First-principles data

[SCAN] BaHfRuAs2 (I-4m2), constrained to the BaTaRuAs2 lattice: density of states N(E) averaged over approximately EF ± 0.2 eV = 0.479 states/eV per atom
[DFT (r2SCAN)] Tl2AlH5 (P4/mmm): V/N = 15.7 Å³/atom
[r2SCAN+D3(BJ)] YbOCl (ytterbium oxychloride) (R-3m) (remark: doubtful: two programs disagree under rVV10): unit-cell parameter a = 3.723 angstrom, average nearest-neighbor distance ⟨dNN⟩ = 2.398 angstrom; vs experiment: a = 3.723, c = 27.78 Å (powder X-ray diffraction)
[hybrid DFT (HSE06)] NaAlMo2O8 (sodium aluminum molybdate) (P-3m1): theoretical lowest direct bandgap = 5.608 eV; vs experiment: NaAlMo2O8 (monoclinic, C2/c): optical gap = 4.5 eV (ceramic, diffuse reflectance)
[hybrid DFT (HSE06)] La6MoSe12 (R-3): theoretical band gap = 0.54 eV
[DFT (PBEsol)] NbCoMo4 (Cmm2), biaxial ε∥ = +1.6%, (001) plane: lowest ω_opt(Γ) (< 0 if imaginary) = -58.26 1/cm
[DFT (r2SCAN)] Ta3Tl (P4/mmm), at 1.5 gigapascals: relative volume change = -0.872 %
[DFT (r2SCAN)] AgBiOSe (P4/nmm), +3% biaxial strain in the (110) plane, other dimensions held (remark: without LO-TO splitting): top zone-centre optical mode = 391 1/cm
[LDA (VWN)] GeP (germanium phosphide) (P-6m2): density of states N(E) averaged over approximately EF ± 0.2 eV = 0.431 states/eV per atom, mean magnitude of the group velocity on the Fermi surface = 10.70 10⁵ m/s
[MACE-MPA-0 (machine-learned potential)] CoSiN2 (P63/mmc): lowest ω_opt(Γ) (< 0 if imaginary) = 79.03 1/cm
[mBJ] Y3InO6 (R3): theoretical band gap = 5.66 eV; vs experiment: Y1.5In0.5O3 (alloy, Ia-3): band gap = 4.7 eV (film, UV-vis transmission)
[vdW-DF2] LaVO4 (I41/a), started as I41/a: V/N = 14.5 Å³/atom; vs experiment: LaVO4 (P21/c): volume = 13.91 Å³/atom (diffraction)
[DFT (PBEsol)] CdZn3Hg2S5Se (Cm), biaxial ε∥ = +2.4%, (001) plane: energy relative to the unstrained structure = 8.869 meV atom⁻¹, avg. in-plane stress (+ = tension) = 2.608 GPa
[PET-OMAD-S (machine-learned potential)] ScAu2Sn (I4/mmm) (remark: doubtful): Hill-averaged shear modulus GH = 13.24 GPa, Young's modulus E in the Hill approximation = 38.12 GPa, single-crystal elastic constant C11 = 145.2 GPa, single-crystal elastic constant C12 = 65.59 GPa, single-crystal elastic constant C13 = 104.6 GPa, single-crystal elastic constant C33 = 106.5 GPa
[DD-RSH-CAM] Ca2AlTaO6 (Fm-3m): theoretical lowest direct bandgap = 6.400 eV
[DFT (PBEsol)] Zn5S2Se3 (Imm2), -2.4% uniaxial strain along [010]: energy relative to the unstrained structure = 3.352 meV atom⁻¹, axial stress under uniaxial loading (tensile positive) = -2.138 GPa
[mBJ] ordered Sr0.25Ba0.75S (Cmmm): orientationally averaged effective hole mass (harmonic average) = 0.756 m0
[DFT (r2SCAN)] Cd2Sn2BiAs3 (C2): V/N = 30.5 Å³/atom
[DFT (r2SCAN)] WCo3AlCu (I4/mmm) (remark: doubtful: the cells may be in different spin or electronic states, so their differences needn't come from the stated change): WCo3Al2–WCo3Cu2 mixing energy (P4/mmm endmembers as reference) = 27.28 meV atom⁻¹
[DFT-LDA] 1T-palladium diselenide (P-3m1) (remark: without LO-TO splitting): top zone-centre optical mode = 233 1/cm; vs experiment: PdSe2 (orthorhombic puckered pentagonal layered, Pbca): highest zone-centre phonon = 271.5 cm⁻¹ (300 K, Raman)
[DFT-LDA] ordered Na0.5Li0.5CaAs0.5P0.5 (Pmm2), 1/1 superlattice: ⟨ε∞⟩ = 6.423, directionally averaged long-wavelength refractive index = 2.534
[r2SCAN+rVV10] Hf2ZrSnS8 (C2/m): theoretical band gap = 0.23 eV
[DFT (PBEsol)] HgP2 (P63/mmc): theoretical band gap = 0.00 eV
[hybrid DFT (HSE06)] Mg2LaHgP3 (P63/mmc), uniaxial strain ∥ [11-20]: +2.4%: V/N = 24.2 Å³/atom